Calculated properties

| Formula | Space group | Case | Method | Remark | Result | experiment |
|---|---|---|---|---|---|---|
| Al3NP2 | P3m1 | -3% biaxial strain in the (0001) plane | DFT-LDA | - | mean atomic volume 15.8 A^3/atom | - |
| ordered Hg0.25Zn0.75S | P3m1 | -1.5% biaxial strain in the (0001) plane | Stillinger-Weber (force field) | - | ΔE vs. the undeformed cell 3.105 meV/atom; avg. in-plane stress (+ = tension) -1.478 GPa | - |
| Cd3MnAs2I2 | P3m1 | - | MACE-MPA-0 (machine-learned potential) | without LO-TO splitting | highest optical phonon frequency at Γ 253 cm^-1 | - |
| NbBGe2 | R3m | - | DFT (PBE) | doubtful: it includes the strain energy of another functional's geometry | E_form 0.15 eV atom⁻¹ | - |
| SiGe7 | Pmm2 | - | MACE-MPA-0 (machine-learned potential) | - | frequency of the lowest Γ-point optical mode (negative values denote imaginary frequencies) 80.53 cm^-1 | - |
| Na2NbBiO6 | R-3 | - | DFT (PBE) | - | mean atomic volume 13.1 A^3/atom | - |
| Al4P2AsSb | Cm | on the lattice of Ga4P2AsSb | r2SCAN meta-GGA | - | VRH shear modulus G 44.15 GPa; isotropic Young's modulus in the Voigt–Reuss–Hill (VRH) scheme 111.7 GPa; Poisson's ratio from the Hill-averaged bulk and shear moduli 0.265; speed of sound (longitudinal, polycrystalline) 6.441 km s⁻¹; polycrystalline shear wave velocity 3.644 km s⁻¹ | - |
| ReMn2Cu3Al6 | C2/m | - | DFT (PBE) | - | computed VBM–CBM gap 0.00 eV | - |
| CuPt-ordered GaP0.5As0.5 | - | - | GW (G0W0 from PBE) | - | computed minimum direct band gap 1.841 eV | GaP0.5As0.5 (alloy, F-43m): smallest direct gap 2.04 eV (polycrystal, 1e+17 carriers per cm³, 300 K, electroreflectance) |
| tetragonal YC2 | I4/mmm | +3% biaxial strain in the (100) plane | DFT (PBE) | - | computed VBM–CBM gap 0.00 eV | unstrained YC2 (CaC2 type (C11a), body-centred tetragonal, I4/mmm): band gap 0 eV (a metal, no gap) |
| Fe3Ni4Pt | I4/mmm | - | r2SCAN meta-GGA | - | net spin moment 1.49 μB/atom | - |
| Te | C2/m | - | DFT-LDA | - | polycrystalline shear wave velocity 1.276 km s⁻¹; elastic Debye temperature θ_D 136.6 K | Te (P3121): Debye temperature 153 K (low temperature limit); Te (P3221): transverse speed of sound 1.41 km/s (polycrystal, 98% dense, ultrasonic pulse-echo) |